Crystal & Symmetry & Case & measured & Functional & Remark & Result \\
\hline
rhombohedral CsSbCl$_6$ & R$\bar{3}$ & - & - & PET-OMat-S (machine-learned potential) & - & lowest zone-center optical phonon frequency (negative if imaginary) 21.16 cm-1 \\
BaRh2O6 & P-31m & - & - & DFT (LDA) & - & lowest zone-center optical phonon frequency (negative if imaginary) 85.59 cm-1 \\
cubic NbPt$_3$ & Pm$\bar{3}$m & - & - & DFT (PBEsol) & - & lowest zone-center optical phonon frequency (negative if imaginary) 107.2 cm-1 \\
orthorhombic Ga$_4$InSb$_5$ & Imm2 & - & - & DFT (r2SCAN) & - & lowest zone-center optical phonon frequency (negative if imaginary) 41.99 cm-1 \\
tetragonal Ga$_3$P$_2$Sb & P$\bar{4}$m2 & - & - & DFT (PBEsol) & - & lowest zone-center optical phonon frequency (negative if imaginary) 40.49 cm-1 \\
orthorhombic Ag$_3$NbSe$_2$Te$_2$ & Cmm2 & - & - & SevenNet-0 (machine-learned potential) & - & lowest zone-center optical phonon frequency (negative if imaginary) 23.71 cm-1 \\
normal spinel MgAl$_2$O$_4$ & - & -1% uniaxial deformation along [110] & unstrained MgAl2O4 (Fd-3m): electronic permittivity 2.77 (300 K, infrared reflectance), refractive index 1.72 (mean index) & DFT (r2SCAN) & - & lowest zone-center optical phonon frequency (negative if imaginary) 262.2 cm-1; average electronic part of the relative permittivity 2.900; orientationally averaged refractive index in the long-wavelength limit 1.703 \\
Mg2V2O7 & P-1 & -3% biaxial strain in the (010) plane, other dimensions held & - & DFT (PBEsol) & - & lowest zone-center optical phonon frequency (negative if imaginary) 75.27 cm-1; average electronic part of the relative permittivity 4.189; orientationally averaged refractive index in the long-wavelength limit 2.047 \\
Li2Ba2ZrS5 & C2/m & +1% biaxial strain in the (001) plane & - & DFT (PBEsol) & - & lowest zone-center optical phonon frequency (negative if imaginary) 29.52 cm-1 \\
L12 MnPt$_3$ & Pm$\bar{3}$m & (111) in-plane biaxial strain of -1% & - & MACE-MPA-0 (machine-learned potential) & - & lowest zone-center optical phonon frequency (negative if imaginary) 114.4 cm-1 \\
tetragonal SrRh$_2$As$_2$ & I4/mmm & - & - & rev-vdW-DF2 & - & lowest zone-center optical phonon frequency (negative if imaginary) 97.07 cm-1 \\
tetragonal AlGaSe$_5$ & I$\bar{4}$ & at 2 GPa & - & r2SCAN+D3(BJ)-ATM & - & lowest zone-center optical phonon frequency (negative if imaginary) 94.28 cm-1; average electronic part of the relative permittivity 9.725; orientationally averaged refractive index in the long-wavelength limit 3.119; n$_e$ − n$_o$ -0.731 \\
rhombohedral AlZn$_3$ & R$\bar{3}$m & (0001) in-plane biaxial strain of +3% & - & hybrid DFT (HSE06) & doubtful: differences from other cells or methods may come from unequal k-meshes, smearings or other settings & lowest zone-center optical phonon frequency (negative if imaginary) 58.40 cm-1 \\
orthorhombic BaTeI & Immm & - & - & PET-MAD-S 1.6 (machine-learned potential) & - & lowest zone-center optical phonon frequency (negative if imaginary) 31.87 cm-1; isotropic average of the lattice thermal conductivity tensor at 300 K 1.095 W/m·K; average lattice thermal conductivity of the isotopically pure crystal at 300 K 1.097 W/m·K \\
tetragonal Pb$_2$Hg$_2$ZnS$_5$ & I$\bar{4}$m2 & in the unit cell of Cd$_2$Hg$_2$ZnS$_5$ & - & DFT (PBEsol) & - & lowest zone-center optical phonon frequency (negative if imaginary) -71.64 cm-1 \\
trigonal Al$_3$PAsSb & P3m1 & - & - & DFT (PBEsol) & - & lowest zone-center optical phonon frequency (negative if imaginary) 37.15 cm-1 \\